Calculated properties

We ran LDA on a freestanding sheet of Ca2PbI6 in P-31m, no. 162 (1L) and found that its theoretical energy gap is 3.40 eV.
When KRhSe2 in P-3m1, no. 164 is calculated with HSE06, the theoretical energy gap is 1.81 eV.
We ran LDA on NaLiReI6 in P312, no. 149 (remark: not the ground state) and found that its theoretical energy gap is 0.26 eV.
When FeCuSb2Te2 in Pmc2_1, no. 26 is calculated with r²SCAN (remark: not the ground state), the theoretical energy gap is 0.00 eV.
When the (001) surface of ZrNiGe in P4/nmm (12.8 Å film) is calculated with rev-vdW-DF2, the theoretical energy gap is 0.00 eV.
Experiment gives PtTe2 (1T monolayer, P-3m1) a band gap of 0.51 eV (monolayer, film, scanning tunneling spectroscopy). We ran HISS+SOC on PtTe2 in P6_3mc, no. 186 and found that its theoretical energy gap is 0.00 eV.
We ran SCAN+rVV10 on MgCN2 in P6_3/mmc, no. 194 and found that its theoretical energy gap is 4.27 eV.
When BaIn2Te4 in I422, no. 97 is calculated with HLE17, the theoretical energy gap is 1.33 eV.